crystal	space group	theory	remark	result	expt.
TbAlGe2O7	P2_1/c, #14	hybrid DFT (HSE06)	4f levels left out	theoretical least direct gap 5.70 eV	-
ZnAlAsSe	Pmn21	hybrid DFT (HSE06)	-	theoretical least direct gap 2.42 eV; theoretical band gap with spin-orbit coupling 2.35 eV; density 4.44 g/cm³; energy above competing phases 5 meV/atom	-
chalcopyrite magnesium germanium arsenide	-	hybrid DFT (HSE06)	-	theoretical least direct gap 1.41 eV; theoretical band gap with spin-orbit coupling 1.35 eV	-
NaAl(CO3)(OH)2	Imma	hybrid DFT (HSE06)	-	theoretical least direct gap 7.26 eV	-
barium digermanate	Cmce, #64	hybrid DFT (HSE06)	-	theoretical least direct gap 3.98 eV; theoretical band gap with spin-orbit coupling 3.97 eV	-
Cu3Co3Te2O12	R-3	r²SCAN+U	-	theoretical least direct gap 1.26 eV	-
orthorhombic inverse perovskite Ca3SiO	Pnma, #62	hybrid DFT (HSE06)	-	theoretical least direct gap 0.63 eV; density 2.62 g/cm³; energy above competing phases -17 meV/atom	band gap = 0.87 eV (powder, diffuse reflectance)
Ba5Au2O8	I4/mmm	hybrid DFT (HSE06)	-	theoretical least direct gap 2.84 eV; theoretical band gap with spin-orbit coupling 2.85 eV; density 7.67 g/cm³; energy above competing phases -9 meV/atom	-
Na2CdGeS4	I-4	hybrid DFT (HSE06)	-	theoretical least direct gap 3.47 eV; theoretical band gap with spin-orbit coupling 3.44 eV; density 2.95 g/cm³; energy above competing phases 7 meV/atom	-
wurtzite cadmium sulphide	P6_3mc, #186	hybrid DFT (HSE06)	-	theoretical least direct gap 2.20 eV; theoretical band gap with spin-orbit coupling 2.17 eV	band gap = 2.42 eV (wurtzite, at Γ), band gap = 2.58 eV (at 1.3 K)
BaCaI4	P2/c	hybrid DFT (HSE06)	-	theoretical least direct gap 4.79 eV	-
LaHf3N5	Cmcm	r²SCANh	-	theoretical least direct gap 1.27 eV; theoretical band gap with spin-orbit coupling 1.01 eV; density 10.46 g/cm³; energy above competing phases -54 meV/atom	-
Co7Ge8WTe8	P1, #1	hybrid DFT (HSE06)	-	theoretical least direct gap 0.15 eV	-
In4Se3	Pnnm	HSEsol	-	theoretical least direct gap 0.66 eV; theoretical band gap with spin-orbit coupling 0.63 eV; density 6.06 g/cm³; energy above competing phases 26 meV/atom	band gap = 0.65 eV, band gap = 0.62 eV (optical measurement)
potassium trivanadate	P2_1/m, #11	DFT (r2SCAN)	-	theoretical least direct gap 2.47 eV	smallest direct gap = 2.23 eV (powder, diffuse reflectance)
Cu2ZnSiSeS3	Cm, #8	DFT (r2SCAN)	-	theoretical least direct gap 1.43 eV	-